Computed values

Formula	Symmetry	Case	Functional	Remark	Result	expt.
rock-salt MnSe	-	-	MGGAC	not the ground state	maximum local spin moment 4.580 Bohr magnetons	-
ordered Rb1.5K0.5O	P-4m2, #115	-	DFT-PBEsol	-	εs 10.2	-
TaIr	I41/amd, #141	-	DFT-PBEsol	-	calculated Eg 0.00 eV	-
rock-salt HfN	Fm-3m, #225	uniaxial [111] strain of +2.4%	hybrid DFT (HSE06)	-	DOS near EF (about ±0.2 eV) 0.258 states/eV per atom; Fermi velocity averaged over the Fermi surface 12.28 10⁵ m/s; strain energy 5.682 meV/atom; axial stress under uniaxial loading (tensile positive) 7.232 GPa	-
Cu3Sn	P63/mmc, #194	+3% equibiaxial strain in (11-20), other strain components zero	DFT (r2SCAN)	without LO-TO splitting	maximum zone-center phonon frequency (no LO-TO splitting) 187 cm-1	-
B2NP	P-4m2, #115	P = 6 GPa	DFT-PBEsol	-	calculated Eg 0.23 eV	-
ZrHf3CN3	Amm2, #38	-	DFT-PBEsol	-	compression modulus 271 GPa	-
GaAlSb2	Pmm2	-	PET-OMAD-S (machine-learned potential)	without LO-TO splitting	maximum zone-center phonon frequency (no LO-TO splitting) 327 cm-1	-
Pt3Pd	I4/mmm, #139	under biaxial strain of +3% in the (001) plane	DFT (r2SCAN)	-	a-axis lattice constant 4.057 Å; lattice parameter c 7.462 Å; density ρ 18.71 g/cc; average nearest-neighbour interatomic distance 2.756 Å; shortest bond length from Pd to its first coordination sphere 2.756 Å; longest center-to-vertex distance in the Pd coordination polyhedron 2.868 Å	-
VAu4	I4/mmm, #139	under biaxial strain of +3% in the (001) plane	HSE03	-	mean atomic volume 16.9 Å³/atom	-
ordered CdS0.75Te0.25	Pm, #6	-	revTPSS	-	formation energy per atom -0.49 eV atom⁻¹	-
RhAg	Pm-3m	-	LDA+SOC	-	magnetization M 0.36 Bohr magnetons per atom	-
gamma′-TiCo3	-	-	DFT (LDA)	doubtful	DOS near EF (about ±0.2 eV) 1.109 states/eV per atom; Fermi velocity averaged over the Fermi surface 2.434 10⁵ m/s; spin polarization near the Fermi level -81.12 %; maximum local spin moment 1.075 Bohr magnetons	-
CdHgZn2S4	Cm, #8	P = 6 GPa	DFT (LDA)	-	mean atomic volume 20.0 Å³/atom	-
MgS	P42/mnm	-	SCAN	-	calculated Eg 4.09 eV	-
TiTaZn4	P4/mmm, #123	-	MACE-MPA-0 (machine-learned potential)	-	stiffness matrix element C44 98.38 GPa; polycrystalline Poisson's ratio ν (Hill average) 0.289; longitudinal sound velocity vl (polycrystalline) 4.796 km/s; aggregate shear-wave velocity VS 2.613 km/s; elastic Debye temperature θD 352.0 K	-
LiSrAs	P4/nmm, #129	constrained to the LiSrP lattice	HISS+SOC	-	calculated Eg^dir 1.454 eV	-
linzhiite (FeSi2)	-	under biaxial strain of -0.8% in the (001) plane	rev-vdW-DF2	-	mean atomic volume 12.3 Å³/atom	unstrained FeSi2 (P4/mmm): volume 12.47 Å³/atom (diffraction)
Ca3Zn	Pm-3m, #221	-	r²SCAN-L	-	calculated Eg 0.00 eV	-
YRh3P	I4mm, #107	-	hybrid DFT (HSE06)	-	compression modulus 178 GPa	-
YPtAs	P-6m2, #187	-	DFT-PBEsol	without LO-TO splitting	maximum zone-center phonon frequency (no LO-TO splitting) 229 cm-1	-
WAsO4	Amm2, #38	-	HSE12s	-	mean atomic volume 15.4 Å³/atom	-
CaMg2NSb	P4/mmm, #123	-	hybrid DFT (HSE06)	-	strong-absorption edge at α = 10 × 10⁴ cm⁻¹ 1.998 eV; optical reflectance for 589 nm light 31.34 %; n(589 nm) 3.453; 589 nm extinction coefficient 0.537; n(193 nm) 1.230; 193 nm extinction coefficient 1.967	-
MgZn4HgO6	C2, #5	-	hybrid DFT (HSE06)	-	mean atomic volume 10.5 Å³/atom	-